## spinel cobalt chromite (Fd3̄m, #227)
r2SCAN+D3 results
remark: D3 may have made this false
magnetization M: 0.43 Bohr magnetons per atom
experimental value: net moment = 0.0114 μB/atom (the net moment of a conical spiral, on a single crystal)

## InNd₄SbS₉ (P4₃2₁2, #96)
RPBE results
ΔH_f: -1.46 eV/atom